| Crystal | Space group | System | Theory | Remark | Volume [Å³ per atom] | observed |
|---|---|---|---|---|---|---|
| CoCu$_2$Al$_3$ | Fmm2 | - | DFT-PBE | - | 13.9 | - |
| ordered Sn$_{0.5}$Si$_{0.5}$C | P-4m2 | - | DFT-PBE | - | 13.2 | - |
| Er$_2$Cr$_{15}$Ga$_2$C$_3$ | R-3m | - | DFT-PBE | - | 12.6 | - |
| K4ZnAsP | R3m | +3% uniaxial strain along [11-20] | DFT-PBEsol | - | 35.1 | - |
| Fe$_2$CoPd | P4/mmm | +0.8% [100] uniaxial strain | MACE-MPA-0 (machine-learned potential) | - | 12.9 | - |
| AgCu$_5$Sn$_2$ | Pm | +1.5% [100] uniaxial strain | DFT (LDA) | - | 14.2 | - |
| Cu2Ag3Sn | Amm2 | at 1.5 GPa | DFT (LDA) | - | 15.5 | - |
| MoRe | P3m1 | at a pressure of 4 GPa | DFT-PBE | - | 15.3 | - |
| sillimanite (Al$_2$SiO$_5$) | - | (100) in-plane biaxial strain of +0.8% | DFT-PBEsol | - | 10.5 | unstrained Al2SiO5 (Pnma): volume = 10.38 Å³/atom (298 K, diffraction) |
| 8H-zinc(II) sulfide | - | +4.5% [0001] uniaxial strain | PET-OMAD-S (machine-learned potential) | - | 19.7 | unstrained ZnS (8-layer polytype, P63mc): volume = 19.71 Å³/atom (diffraction) |
| CrVO4-type PVO$_4$ | - | -3.6% [100] uniaxial strain | PET-OMat-S (machine-learned potential) | not the ground state | 11.2 | unstrained PVO4 (Cmcm): volume = 10.65 Å³/atom (diffraction) |
| HfZrN | Pm | - | DFT-PBEsol | - | 15.4 | - |
| MnCoNi$_6$ | R-3m | at a pressure of 8 GPa | DFT-PBEsol | - | 10.3 | - |
| B$_4$C$_4$CuLi$_3$ | P2/m | uniaxially strained by +3% along [001] | DFT-PBEsol | - | 7.8 | - |
| Al$_6$P$_5$N | P31m | (0001) in-plane biaxial strain of +2.4% | GFN1-xTB (tight binding) | - | 20.5 | - |
| α′-CoFe | - | - | DFT (LDA) | - | 10.6 | volume = 11.66 Å³/atom (diffraction) |